{"compound": "Sr6Ca3La5", "space_group": "Pm, no. 6", "method": "PBEsol", "mass per unit volume [g/cm^3]": 3.783, "mean nearest-neighbour distance [Å]": 3.718, "unit cell dimension a [Å]": 6.825, "cell parameter along the b axis [Å]": 3.835, "lattice parameter c [Å]": 22.54, "angle between the a and c axes of the conventional cell [deg]": 93.77}
{"compound": "NiAl", "system": "(110)-oriented film, ~12 Å thick, outermost Al replaced by Cu", "method": "LDA", "WF [eV]": 4.99}
{"compound": "LuYO3", "space_group": "P3m1, no. 156", "method": "PBEsol", "unit cell dimension a [Å]": 3.583, "lattice parameter c [Å]": 5.716, "mass per unit volume [g/cm^3]": 8.148, "mean nearest-neighbour distance [Å]": 2.223, "minimum interatomic distance [Å]": 2.133}
{"compound": "BaSi2", "space_group": "Fddd, no. 70", "method": "PBEsol", "unit cell dimension a [Å]": 6.513, "cell parameter along the b axis [Å]": 6.511, "lattice parameter c [Å]": 14.08, "mass per unit volume [g/cm^3]": 4.303, "mean nearest-neighbour distance [Å]": 2.657, "average distance d_avg from Si to the 3 nearest atoms [Å]": 2.505, "observed": "BaSi2 (orthorhombic BaSi2 type, Pnma): density 3.54 g/cm³"}
{"compound": "zinc-blende MgTe", "system": "neutral Li interstitial defect, supercell of 32 atoms", "method": "WC", "calculated largest energy gap near the Fermi level [eV]": 2.615, "calculated highest occupied to lowest unoccupied eigenvalue gap [eV]": 0.000, "observed": "undoped MgTe (zincblende, F-43m): band gap 3.4 eV (direct, low temperature)"}
{"compound": "α-Ga2O3", "space_group": "R-3c, no. 167", "method": "MACE-MPA-0+D3(BJ) (machine-learned potential)", "average volume per atom [Å³/atom]": 9.8, "observed": "Ga2O3 (C2/m): volume 10.44 Å³/atom (273 K, diffraction)"}
{"compound": "GaGeTe", "system": "neutral Ga vacancy in a sheet, supercell of 24 atoms", "method": "PBE", "remark": "doubtful", "WF [eV]": 4.88}
{"compound": "alpha-MnS", "system": "(001)-oriented surface, d_slab = 15.3 Å", "method": "PBE", "remark": "not the ground state", "WF [eV]": 4.06}